First-principles data

orthorhombic Nb$_{2}$Bi$_{2}$SrO$_{9}$ in Cmc2$_{1}$ | DFT (PBEsol) | lattice constant a: 24.869 Å | lattice constant b: 5.543 Å | lattice constant c: 5.554 Å [experiment: a = 25, b = 5.506, c = 5.506 Å (diffraction, on the paper's own axes)]